Computed values

CsFeS2 in I-42d by r2SCAN -> total magnetic moment per atom 0.0 μ_B/atom
ZrIn2 in I41/amd, nonmagnetic calculation by PBE -> atomic volume 23 Å³/atom
huntite-type YFe3(BO3)4 in R32 by r2SCAN -> largest atom-resolved magnetic moment 3.95 μB, μ_0M_s 0.00 T, energy gain of the FM state over the most stable alternative spin configuration -38 meV per magnetic atom
NaLa2IrO6 in P21/c by r2SCAN+rVV10 -> atomic volume 13 Å³/atom; vs expt.: volume 13.35 Å³/atom (diffraction)
K4ScCr2F12 in Fdd2 by r2SCAN+U -> energy gain of the FM state over the most stable alternative spin configuration -6 meV per magnetic atom
LaPdP in P63/mmc by r2SCAN -> atomic volume 21 Å³/atom
LuIn3 in Pm-3m by PBE -> calculated Eg 0.0 eV; vs expt.: band gap 0 eV (a metal, no gap)
anti-Ruddlesden-Popper Ba4Sb2O in I4/mmm by r2SCAN+rVV10 -> D_calc 5.35 g/cm3, formation energy ΔEcp relative to the most competing phases -62 meV per atom, cohesive energy of the solid 4.29 eV per atom
BiRhTe3 in Pnma by PBE -> atomic volume 29 Å³/atom
RbGeCl3 in P21/m by HSEsol -> ΔHf -1.4 eV per atom
NiMnO(PO4) in C2/c by HSE06 -> atomic volume 11 Å³/atom
PaO2I in P-3m1 by r2SCAN+rVV10 -> atomic volume 20 Å³/atom
V2CoB2 in P4/mbm by r2SCAN -> total magnetic moment per atom 0.5 μ_B/atom
NbMoN2 in P63/mmc by PBE -> compression modulus 330 GPa
half-Heusler HfCoBi by r2SCAN -> compression modulus 136 GPa
NbMoO4 in I41md by r2SCAN -> atomic volume 12 Å³/atom
BaNbS3 in P63/mmc by r2SCAN -> ΔHf -1.7 eV per atom
Rb2K7Cl9 in Amm2 by r2SCAN+rVV10 -> total magnetic moment per atom 0.0 μ_B/atom
GaCr3S6 in R3 by r2SCAN -> largest atom-resolved magnetic moment 2.77 μB, μ_0M_s 0.60 T, energy gain of the FM state over the most stable alternative spin configuration 20 meV per magnetic atom
K3P in P63/mmc by LAK -> D_calc 1.80 g/cm3, formation energy ΔEcp relative to the most competing phases -39 meV per atom
CsSrCl3 in Pnma by PBE -> calculated smallest valence-to-conduction band separation at the same k-point 5.31 eV
LuCoSi in Pnma by r2SCAN -> ΔHf -0.7 eV per atom
Tl3BiS3 in R3m by r2SCAN+rVV10 -> atomic volume 28 Å³/atom
SrWO4 in P6222 by r2SCAN -> D_calc 4.55 g/cm3, formation energy ΔEcp relative to the most competing phases 109 meV per atom, cohesive energy of the solid 6.30 eV per atom; vs expt.: SrWO4 (scheelite, I41/a): density 6.35 g/cm³ (calculated from X-ray cell)